| compound | space group | system | method | net spin moment [μB/atom] | lab value |
|---|---|---|---|---|---|
| manganese aluminum (MnAl) | P4/mmm | (101) face, 6.4 Å thick layer | hybrid DFT (HSE06) | 1.84 | - |
| MnFeAs | P-62m | (10-10) surface, 5.4 Å film | DFT (r2SCAN) | 2.05 | - |
| Ni3Cu4 | C2/m | - | r2SCAN+rVV10 | 0.18 | - |
| MnCoGe | P63/mmc | - | DFT (PBEsol) | 0.93 | net moment = 0.927 μB/atom |
| VBiO3 | Pnma | (100) face, 8.4 Å thick layer | r2SCAN+rVV10 | 0.40 | - |
| Mn2TiSe4 | Cm | - | r2SCAN+rVV10 | 1.43 | - |
| vanadium diselenide (VSe2) | P63/mmc | atomically thin sheet, layer count 2 | rVV10 | 0.28 | - |
| RbMoBr6 | R-3m | - | hybrid DFT (HSE06) | 0.12 | - |
| LaCo2As2 | I4/mmm | (101) face, 7.5 Å thick layer | DFT (PBEsol) | 0.00 | - |
| Mn4PSb2As | Pm | - | DFT (PBEsol) | 0.90 | - |
| Co2Pt7 | Fmmm | - | DFT (PBEsol) | 0.68 | - |
| NiAs-type CoSb | P63/mmc | (11-20) surface, 3.8 Å film | DFT-LDA | 0.15 | - |